* cubic vanadium mononitride: HSE06 formation enthalpy -1.32 eV/atom; vs lab value: formation enthalpy -217.1 kJ/mol (cubic, 298 K)
* double perovskite WCaSr$_{2}$O$_{6}$ (P2$_{1}$/c, monoclinic): HSE06 mean atomic volume 13.8 Å³/atom; vs lab value: volume 13.84 Å³/atom (293 K, diffraction)